Calculations on Co₂Ni₃Cu₂ (R3m, #160) (-2% (0001) biaxial strain) with GGA-PBE yield a calculated band gap of 0.0 eV.

Calculations on SnSiO₄ (P2, #3) (+3% strain applied along the [100] axis) with HSE06@PBE yield a calculated band gap of 3.9 eV.

When MgTi2O5 (pseudobrookite, Cmcm) at ambient pressure is measured, the band gap is 3.4 eV. With HSE, we obtain for karrooite (MgTi2O5) (Cmcm) (at 5 GPa) a calculated band gap of 4.4 eV.

In the lab, KTaO3 (Pm-3m) shows a band gap of 3.5 eV (n-type). Calculations on perovskite KTaO₃ (-3.6% (001) biaxial strain) with SCAN yield a calculated band gap of 2.7 eV.

Calculations on inverse spinel MgGa₂O₄ (Imma, #74) (+2.25% strain applied along the [001] axis) with HSE06@PBE yield a calculated band gap of 4.3 eV.

Calculations on CsCdClI₂ (Pmmm, #47) with HSE06@PBE yield a calculated band gap of 2.5 eV.

Calculations on a 2D form of Ge₂SiP₃ (strained +3% along both in-plane axes) with GGA-PBE yield a calculated band gap of 1.4 eV.

Calculations on Ge₃As₄ (P6₃/m, #176) with rSCAN yield a calculated band gap of 0.0 eV.

Calculations on YScSi₂O₇ (C2/m, #12) (C2 configuration, 67% heteroatomic pairs) with HSE03 yield a calculated band gap of 6.4 eV.

With BLYP+SOC, we obtain for B₂S₂Te (I4₁md, #109) (-3.6% strain applied along the [110] axis) a calculated band gap of 1.6 eV.

With GGA-PBE, we obtain for V₃PdCu₃In (P4mm, #99) a calculated band gap of 0.0 eV.

Calculations on Ca₂Hf₂SiCl₅ (Immm, #71) with SCAN yield a calculated band gap of 0.0 eV.

With HSE, we obtain for SrCd₂As₂ (P3̄m1, #164) a calculated band gap of 1.0 eV.

Calculations on WMoSSe3 (P3m1) (-1% biaxial strain in the (0001) plane) with GGA-PBEsol yield a calculated band gap of 0.7 eV.

In experiments on unstrained Ru (P63/mmc), the band gap is 0 eV (a metal, no gap). Calculations on hexagonal close-packed Ru (+2.25% (101̄0) biaxial strain) with DFT-LDA yield a calculated band gap of 0.0 eV.

In the lab, Pb2ScNbO6 (alloy, Pm-3m) shows a band gap of 3.2 eV (optical absorption edge). Calculations on Pb₂ScNbO₆ (Amm2, #38) with GLLB-SC yield a calculated band gap of 4.3 eV.

With GGA-PBEsol, we obtain for Au₂Cu₂InSn (I4mm, #107) a calculated band gap of 0.0 eV.

As measured, RbI (Fm-3m) has an optical gap of 5.7 eV (lowest absorption peak). With DFT-LDA, we obtain for rock salt RbI a calculated band gap of 3.7 eV.

Calculations on BaSr₂Hf₃O₉ (P4/mmm, #123) with HSE yield a calculated band gap of 5.2 eV.

Calculations on HfZrS₄ (P2₁/m, #11) with vdW-DF-cx yield a calculated band gap of 0.8 eV.

Calculations on WMo3N4 (P-3m1) (+2% biaxial strain in the (0001) plane) with GGA-PBE yield a calculated band gap of 0.0 eV.

Calculations on In₂BSb₃ (Imm2, #44) with r²SCAN+D4 yield a calculated band gap of 0.0 eV.

In the lab, Si3N4 (P31c) shows an optical gap of 5.6 eV (powder, diffuse reflectance edge). With GFN1-xTB (tight binding), we obtain for α-Si₃N₄ a calculated band gap of 4.8 eV.

Calculations on Au₆CSi₂ (P6̄2m, #189) with PBE+D3 yield a calculated band gap of 0.0 eV.